| Formula | Space group | System | Theory | Remark | Result | lab value |
|---|---|---|---|---|---|---|
| monoclinic SnCd2Li4GeS8 | Pm, #6 | at 0.5 GPa | PBE0@PBE | - | calculated smallest direct gap 3.915 eV | - |
| cubic RuScGe2 | Fm-3m, #225 | - | DFT-r2SCAN | - | energy of formation -0.4 eV per atom | - |
| orthorhombic W2Ta2C3N | Fmm2, #42 | - | rSCAN | - | density of states within about 0.2 eV of the Fermi level 0.367 states/eV per atom | - |
| orthorhombic Au3PdSr2Ge4 | Ibam, #72 | Ibam chemical order, 25% hetero-pairs | optB88-vdW | doubtful: it includes the strain energy of another functional's geometry | energy relative to the C222 order -2.202 meV/atom | - |
| trigonal Sn3Ag5Ni4 | P3m1, #156 | at 6 GPa | vdW-DF2 | - | density of states within about 0.4 eV of the Fermi level 0.485 states/eV per atom | - |
| trigonal Sn4In2CuAu | P-3m1, #164 | (10-10) plane strained biaxially by -2.4%, remaining dimensions unchanged | DFT-r2SCAN | - | mean distance to the nearest neighbour 2.760 Å; shortest distance from Au to its first shell of neighbours 2.803 Å; longest distance from Au to its first shell of neighbours 2.959 Å | - |
| 3R-MoSe2 | R3m | +2% biaxial strain in the (0001) plane, other dimensions held | HSE06@PBE | - | calculated band gap 1.2 eV | MoSe2 (R3m): optical gap = 1.54 eV (nanostructure, 1 layer, photoluminescence) |
| orthorhombic AlB7As8 | Imm2, #44 | - | SCAN | doubtful | density of states within about 0.4 eV of the Fermi level 0.047 states/eV per atom | - |
| orthorhombic Ge3Si5 | Pmm2, #25 | +3% biaxial strain parallel to (001) | PBE0 | doubtful: the step to a band edge, which was taken from another method's bands, may not hold here | calculated smallest direct gap 1.293 eV | - |
| cubic CdAu3 | Pm-3m, #221 | - | AM05 | doubtful | mean Fermi velocity 11.03 10⁵ m/s | - |
| cubic BiMnMg | F-43m, #216 | - | DFT-PBE | - | density of states within about 0.2 eV of the Fermi level 0.671 states/eV per atom; mean Fermi velocity 3.122 10⁵ m/s; spin polarisation near the Fermi level -69.78 %; largest spin moment on one atom 4.136 μB | - |
| tetragonal TaYO4 | I-4m2, #119 | - | DFT-PBE | - | calculated band gap 2.5 eV | TaYO4 (P2/c): optical gap = 5.1 eV (at an unstated temperature, from absorption and luminescence, on a powder) |
| Pb5Ge11 | P3m1 | +2% biaxial strain in the (0001) plane | DFT (LDA) | - | calculated band gap 0.0 eV | - |
| Cr2ZrTiN4 | Pmm2 | - | DFT-PBE | doubtful: it includes the strain energy of another functional's geometry | energy of formation -1.3 eV per atom | - |
| orthorhombic GeSiO4 | Pmn21, #31 | - | DFT-PBEsol | - | lattice constant a 2.782 Å; lattice constant b 8.656 Å; lattice constant c 4.304 Å; density 5.277 g/cm³; mean distance to the nearest neighbour 1.814 Å; shortest distance from Ge to its first shell of neighbours 1.846 Å | - |
| hexagonal Ir6MoNb | P-6m2, #187 | - | DFT-PBEsol | - | density of states within about 0.2 eV of the Fermi level 0.468 states/eV per atom | - |